Ag2H2P2O7 (Fddd): theory against experiment

Volume. Calculations give 11.5 Å³/atom with r²SCAN. In the lab it is 11.62 Å³/atom (diffraction).